[r2SCAN+rVV10] TiTa4C5 [#12]: volume = 11 Å³/atom
[r2SCAN meta-GGA] tetragonal WSi2 [I4/mmm]: volume = 13 Å³/atom; vs lab value: volume = 13.48 Å³/atom (diffraction)
[r2SCAN meta-GGA] Nb3Mn2FeB4 [#59]: volume = 11 Å³/atom
[r2SCAN+rVV10] Zn2NCl [#33]: volume = 16 Å³/atom
[PBE0] simmonsite (Na2LiAlF6): volume = 11 Å³/atom; vs lab value: volume = 10.65 Å³/atom (diffraction)
[GGA-PBE] Na2LiTaO4 [#13]: volume = 11 Å³/atom
[r2SCAN meta-GGA] Li5CN3 [R32]: volume = 9 Å³/atom
[r2SCAN meta-GGA] Cs2Ni3S4 [Fmmm]: volume = 25 Å³/atom